Simulation summary

According to HSE, ScAlN2 in Pna21 has a magnetic moment of 0.0 μB/atom.

According to r²SCAN, ordered ZnSe0.25S0.75 in Pmn21 has a bulk modulus of 75 GPa.

At the HSE06 with spin-orbit coupling level, Pb3S2Br2 in C2/m shows an inversion energy by HSE06 (negative if inverted) of 1.43 eV, a band gap by HSE06 with spin-orbit coupling of 1.43 eV and a topological band gap by HSE06 of 0.00 eV.

At the r²SCAN level, Ca3AgZn in Pmc21 shows a volume of 29 Å³/atom.

At the r2SCAN+rVV10 level, the (010) surface of P2Te3 in P21/c shows a surface energy of 0.2 J/m2.

At the r²SCAN level, SmIrSb(201) surface in Pnma shows a surface energy of 1.2 J/m2.

At the r2SCAN+rVV10 level, TiV2O4(110) surface in Fd-3m (remark: may be polar) shows a surface energy of 2.1 J/m2.

According to r²SCAN, WZnAl2 in I4/mmm (wavelength: 633, thickness: 10) has a least plasma energy over polarisations of 2.19 eV, a ratio of the second-greatest to the greatest of the three principal plasma energies of 1, a reflectance at 633 nm of 44 %, a plasmonic quality −ε1/ε2 at 633 nm of 0.00, a lightness L* of 75 and a redness a* of -1.

According to r²SCAN, Ca2GaGeN in P21/m has a density of 3.89 g/cm³, an energy above competing phases of -25 meV/atom and a cohesive energy of 3.98 eV/atom.

According to Boltzmann equation in r2SCAN+U, NiGeO2 in P1 has a share of the lattice thermal conductivity that is tunnelling between modes at 300 K by the Boltzmann equation in r2SCAN+U of 12.83 % and a mean width of the phonons, as a share of their frequency, at 300 K by the Boltzmann equation in r2SCAN+U of 5.10 %.

According to r2SCAN+U, MgNiSiO4 in Pnma has a volume of 10 Å³/atom.

According to r²SCAN, YPd2Al in P63/mmc has a resistivity at 300 K of a square wire 8 nm wide in r2SCAN, with any correction for spin-orbit coupling of 24.3 μΩ cm, a Drude lifetime of the electrons at 300 K in r2SCAN, with any correction for spin-orbit coupling of 11.1 fs, a phonon-limited resistivity at 77 K by Ziman's formula in r2SCAN, with any correction for spin-orbit coupling of 2.74 μΩ cm, a plasma energy in r2SCAN, with any correction for spin-orbit coupling of 5.17 eV, a rise of the phonon-limited resistivity with temperature at 300 K in r2SCAN, with any correction for spin-orbit coupling of 0.360 % per K and a ratio of the highest to the lowest resistivity by direction in r2SCAN, with any correction for spin-orbit coupling of 1.71.

According to r²SCAN, CsTbBeSe3 in Cmcm has a volume of 30 Å³/atom.

At the r²SCAN level, Zr3Se2S2 in C2/m shows a calculated band gap of 0.0 eV.

According to r²SCAN, Sr2CaLa2Zr3O12(001) surface in P1 has a surface energy of 1.2 J/m2.

At the Boltzmann equation in r2SCAN level, NbFeSb in F-43m shows a share of the lattice thermal conductivity that is tunnelling between modes at 300 K by the Boltzmann equation in r2SCAN of 0.00 %, a ratio of the best direction's lattice thermal conductivity to the worst's at 300 K by the Boltzmann equation in r2SCAN of 1.00, a lattice thermal conductivity in its worst direction at 300 K by the Boltzmann equation in r2SCAN of 30.56 W/(m K), a mean width of the phonons, as a share of their frequency, at 300 K by the Boltzmann equation in r2SCAN of 0.50 % and a mean lattice thermal conductivity in r2SCAN at 300 K of 30.56 W/(m K). In the lab, it shows a thermal conductivity of 17 W/(m K) (polycrystal, 295 K).

At the HSE level, K2Nb3Br9 in C2/m shows a magnetic moment of 0.0 μB/atom.

According to r²SCAN, V3Ga2N in P4132 has a density of 7.22 g/cm³, an energy above competing phases of 5 meV/atom, a cohesive energy of 4.77 eV/atom and a states at Fermi level of 0.45 per eV per atom. When it is measured, the density is 7.01 g/cm³ (cubic, calculated from X-ray cell).

At the r²SCAN level, Rb12Na in Im-3 shows a formation energy of 0.0 eV/atom.

At the r²SCAN level, Zr5Si3 in I4/mcm shows a density of 5.91 g/cm³, an energy above competing phases of 68 meV/atom, a cohesive energy of 6.13 eV/atom and a states at Fermi level of 0.49 per eV per atom. Measurements on Zr5Si3 (P63/mcm) find a density of 6.04 g/cm³ (X-ray).

According to r²SCAN, HfCu in P4/nmm has a width of the hyperbolic range of photon energy of 0.00 eV, a chroma C* of 5, a lightness L* of 78, a redness a* of 0.00, a yellowness b* of -5 and a least plasma energy over polarisations of 3.87 eV.

At the G₀W₀@r2SCAN level, KPtPb4 in Immm shows a lifetime of electrons at 2 eV by G0W0 of 5.79 fs, an inelastic mean free path of electrons at 2 eV by G0W0 of 3.2 nm, an inelastic mean free path of electrons at 5 eV by G0W0 of 0.8 nm, a lifetime of holes at 2 eV by G0W0 of 4.9 fs and an inelastic mean free path of holes at 2 eV by G0W0 of 1.4 nm.

According to Boltzmann equation in the hybrid HSE06, B20 RuGe has a ratio of the best direction's lattice thermal conductivity to the worst's at 300 K by the Boltzmann equation in HSE06 of 1.00, a lattice thermal conductivity in its worst direction at 300 K by the Boltzmann equation in HSE06 of 11.69 W/(m K), a mean width of the phonons, as a share of their frequency, in HSE06 at 300 K of 0.5 % and a mean lattice thermal conductivity at 300 K by the Boltzmann equation in HSE06 of 11.69 W/(m K).

According to r²SCAN, chalcopyrite BeGeAs2 has a lattice thermal conductivity along a at 300 K by the Boltzmann equation in r2SCAN of 46.43 W/(m K), a lattice thermal conductivity along b at 300 K by the Boltzmann equation in r2SCAN of 46.43 W/(m K), a lattice thermal conductivity along c at 300 K by the Boltzmann equation in r2SCAN of 45.32 W/(m K), a free path beyond which half of the heat is carried at 300 K by the Boltzmann equation in r2SCAN of 336.3 nm, a mean lattice thermal conductivity with one isotope of each element at 300 K by the Boltzmann equation in r2SCAN of 48.79 W/(m K) and a share of the heat-carrying phonons' scattering that is by four-phonon collisions at 300 K by the Boltzmann equation in r2SCAN of 6.1 %.